1. vacancy-ordered double perovskite rubidium hexachlorotitanate, (111) face, 17.1 Å thick film: LDA computed smallest direct gap 2.089 eV
2. magnesium oxide: GGA-PBEsol computed smallest direct gap 4.338 eV [experimental value: band gap = 7.83 eV]
3. tetragonal ordered Mg0.2Zn0.8S (I-4, tetragonal), (100) face, 17.1 Å thick film: PBE0@PBE computed smallest direct gap 3.482 eV
4. BaHfN2 (R3m), (11-20) surface, 3.6 Å film: optB88-vdW computed smallest direct gap 1.033 eV [experimental value: bulk BaHfN2 (P4/nmm): smallest direct gap = 2.18 eV (298 K, diffuse reflectance)]
5. trigonal lithium indium telluride (P3m1, trigonal), (11-20) face, 9.0 Å thick film: LDA computed smallest direct gap 0.980 eV [experimental value: bulk LiInTe2 (chalcopyrite, I-42d): band gap = 1.46 eV]
6. monoclinic WMoS3Se (Cm, monoclinic), sheet, thickness of 2 layers: HSE computed smallest direct gap 1.904 eV
7. silicon, (111) face, H-passivated thin film, t = 6.3 Å: r²SCAN computed smallest direct gap 2.295 eV [experimental value: bulk Si (Fd-3m): smallest direct gap = 3.4 eV (300 K)]
8. Ga3P2As (I-4m2): HSE06@PBE computed smallest direct gap 2.168 eV